Computed values

KCuC2 (P4_2/mmc, tetragonal)
functional: PET-OMat-S (machine-learned potential)
cell volume per atom: 23.4 A^3/atom
experiment: volume 22.92 Å³/atom (diffraction)

NbSeS (R3m), 2 + 2 superlattice
functional: r²SCAN+D3(BJ)
B0: 50 GPa

Sr2Ni4GaGe (P2_1/m, monoclinic), 2/2 superlattice
functional: PBEsol
cell volume per atom: 18.8 A^3/atom

GaVO4 (I-4)
functional: SCAN
remark: doubtful
directional harmonic mean hole mass ⟨1/mh*⟩⁻¹: 3.950 m_e

Cu3Ru3Ir2 (P-3m1), 2 + 2 superlattice
functional: PBEsol
average DOS within approximately ±0.4 eV of the Fermi level: 0.828 states/eV per atom

Sc4SbAsS2 (R-3m), 1 + 1 superlattice
functional: PET-OMat-S (machine-learned potential)
elastic tensor component C44: 65.49 GPa
VRH Poisson's ratio: 0.249
polycrystalline longitudinal sound velocity: 5.728 km s⁻¹
S-wave velocity of the polycrystalline material: 3.312 km s⁻¹
Debye temperature ΘD from the average sound velocity: 401.3 K

Ge2AsP (Aem2, orthorhombic), 2/2 superlattice
functional: r2SCAN
D_calc: 5.451 g/cm^3
average distance from each atom to its closest neighbor: 2.437 Å
lattice parameter along the a axis: 10.14 Å
length of lattice vector b: 5.164 Å
lattice constant c: 5.844 Å
mean nearest-neighbour (NN) distance of phosphorus for a coordination number of 5: 2.537 Å

Co2Cu2NiAg (Amm2, orthorhombic), 1/1 superlattice
functional: EAM (force field)
Debye temperature ΘD from the average sound velocity: 301.3 K

CsAlAsH (P3m1, trigonal)
functional: HLE16
average high-frequency dielectric constant: 5.158
directionally averaged long-wavelength refractive index: 2.271
birefringence Δn (ne − no): -0.414

ZrCd6 (Fm-3m)
functional: r2SCAN
D_calc: 7.585 g/cm^3
average distance from each atom to its closest neighbor: 3.095 Å
lattice parameter along the a axis: 8.753 Å
mean nearest-neighbour (NN) distance of cadmium for a coordination number of 10: 3.095 Å

SrCuAlN (P4/nmm, tetragonal)
functional: r2SCAN
formation energy: -0.59 eV/atom

MoSe2F (R-3m)
functional: RPA@r²SCAN
remark: doubtful: the cell's symmetry or starting geometry may have kept it from a lower structure
formation energy: -0.46 eV/atom

IrSn2 (Fm-3m)
functional: RPA@r²SCAN
formation energy: -0.33 eV/atom

TmPdSb (F-43m, cubic)
functional: PBEsol+U
remark: doubtful: the run may have ended in a false, metastable or unconverged electronic or spin state
net spin moment: 0.54 μ_B/atom

FrCdAs (P-6m2)
functional: HSE06
VRH shear modulus G: 15.77 GPa
E_VRH: 39.37 GPa
elastic tensor component C11: 68.67 GPa
elastic tensor component C12: 26.06 GPa
elastic tensor component C13: 6.54 GPa
elastic tensor component C33: 37.22 GPa

NbCd3 (Pm-3m)
functional: PBEsol+DMFT
largest screened d-shell local moment in the paramagnetic phase: 0.244 μB
largest instantaneous d-shell moment m_inst: 1.880 μB
quasiparticle mass enhancement: 1.211